First-principles data

- rhombohedral molybdenum tribromide (MoBr3) (R-3c): HSE (remark: not the ground state) volume per atom 27.2 Å3/atom [measured: MoBr3 (Pmmn): volume 28.53 Å³/atom (diffraction)]
- Rb2ZrClI3Br2 (Cm), +3% uniaxial strain along [001]: GGA-PBEsol volume per atom 37.7 Å3/atom
- rhombohedral ordered Mg0.2Zn0.8S0.6Se0.4 (R3m): optB88-vdW+U volume per atom 21.6 Å3/atom
- rhombohedral RbAlC2O6 (R-3): mBEEF volume per atom 12.4 Å3/atom